Simulation summary

Q: What does r2SCAN+U give for NaLaNiRuO₆ in P2₁, No. 4?
A: The mean atomic volume is 11.6 Å^3/atom.

Task: estimate the r2SCAN meta-GGA result for BaIn₂Cl₆ in P-6c2, No. 188.
Answer: mean atomic volume 33.8 Å^3/atom

Task: estimate the r2SCAN meta-GGA result for LiBaTaS₄ in I-4, No. 82.
Answer: mean atomic volume 27.3 Å^3/atom

Task: estimate the rev-vdW-DF2 result for LiBC in P63/mmc.
Answer: mean atomic volume 7.6 Å^3/atom

Q: What does r2SCAN meta-GGA give for hexagonal Sc3In in P63/mmc?
A: The mean atomic volume is 23.1 Å^3/atom.
Measurements on it find a volume of 23.13 Å³/atom (diffraction).

Q: What does r2SCAN meta-GGA give for LuZn₄ in I4/mmm, No. 139?
A: The mean atomic volume is 17.1 Å^3/atom.

Task: estimate the r2SCAN+rVV10 result for SiP in C2/m.
Answer: mean atomic volume 20.7 Å^3/atom
In the lab, SiP (Cmc21) shows a volume of 20.64 Å³/atom (293 K, diffraction).

Task: estimate the r2SCAN meta-GGA result for CsLaCdTe₃ in R3m, No. 160.
Answer: mean atomic volume 41.0 Å^3/atom
Experiment gives CsLaCdTe3 (Cmcm) a volume of 39.28 Å³/atom (293 K, diffraction).

Q: What does DFT (PBE) give for NiMn₂F₆ in P-31m, No. 162?
A: The mean atomic volume is 12.4 Å^3/atom.

Q: What does r2SCAN meta-GGA give for NpIr₂Ge₂ in C2/m, No. 12?
A: The mean atomic volume is 19.4 Å^3/atom.

Task: estimate the DFT (PBE) result for MgZr₃Cu₄ in Im-3m, No. 229.
Answer: mean atomic volume 17.2 Å^3/atom

Task: estimate the r2SCAN+rVV10 result for CaHfN2 in R-3m.
Answer: mean atomic volume 12.9 Å^3/atom

Task: estimate the r2SCAN meta-GGA result for α-PbF2 in Pnma.
Answer: mean atomic volume 17.6 Å^3/atom
Measurements on PbF2 (Pnma) find a volume of 15.91 Å³/atom (diffraction).

Task: estimate the r2SCAN+rVV10 result for TiNF in Imma.
Answer: mean atomic volume 12.4 Å^3/atom

Q: What does HSE06 hybrid DFT give for TlAgI₂ in I4/mcm, No. 140?
A: The mean atomic volume is 35.1 Å^3/atom.
Experiment gives it a volume of 33.30 Å³/atom (diffraction).

Task: estimate the DFT (PBE) result for IrF₉ in P-3m1, No. 164.
Answer: mean atomic volume 22.2 Å^3/atom

Q: What does r2SCAN+rVV10 give for EuICl in Pnma?
A: The mean atomic volume is 29.5 Å^3/atom.

Task: estimate the r2SCAN meta-GGA result for Li₃Ni₄P₄ in I4/mmm, No. 139.
Answer: mean atomic volume 13.0 Å^3/atom

Q: What does r2SCAN+rVV10 give for Li₂CoBr₂Cl₂ in Pm, No. 6?
A: The mean atomic volume is 20.3 Å^3/atom.

Task: estimate the r2SCAN meta-GGA result for Ra₃AsAt₂I in Pmmm, No. 47.
Answer: mean atomic volume 51.9 Å^3/atom

Q: What does r2SCAN+rVV10 give for Ra₂BaAg₃P₃ in P-62m, No. 189?
A: The mean atomic volume is 26.8 Å^3/atom.

Task: estimate the DFT (PBE) result for lanthanum antimonide in F-43m, No. 216.
Answer: mean atomic volume 48.3 Å^3/atom
As measured, LaSb (Fm-3m) has a volume of 34.35 Å³/atom (diffraction).

Q: What does r2SCAN meta-GGA give for NaMoO3 in R-3?
A: The mean atomic volume is 12.6 Å^3/atom.

Q: What does HSEsol give for TlLaSe₂ in I4₁/amd, No. 141?
A: The mean atomic volume is 30.0 Å^3/atom.

Q: What does r2SCAN meta-GGA give for Cs₂AuO in Pnnm, No. 58?
A: The mean atomic volume is 30.4 Å^3/atom.

Q: What does r2SCAN meta-GGA give for Mn₃Ni₂PdAs₃ in Amm2, No. 38?
A: The mean atomic volume is 14.5 Å^3/atom.

Task: estimate the r2SCAN meta-GGA result for URhPtGaSi in Cmme.
Answer: mean atomic volume 17.9 Å^3/atom

Q: What does HSE06 hybrid DFT give for Ba₉Hf₇O₂₁(OH)₄ in P1, No. 1?
A: The mean atomic volume is 14.1 Å^3/atom.

Task: estimate the r2SCAN meta-GGA result for Ra₃Pr₂O₆ in R3, No. 146.
Answer: mean atomic volume 21.4 Å^3/atom

Task: estimate the r2SCAN meta-GGA result for Li₃Ca₄Y₂Al₉ in R-3m, No. 166.
Answer: mean atomic volume 21.3 Å^3/atom

Task: estimate the r2SCAN meta-GGA result for KN3 in C2/m.
Answer: mean atomic volume 16.7 Å^3/atom
In the lab, KN3 (I4/mcm) shows a volume of 16.62 Å³/atom (diffraction).

Task: estimate the r2SCAN meta-GGA result for Ti6AlSi in P-6m2.
Answer: mean atomic volume 16.0 Å^3/atom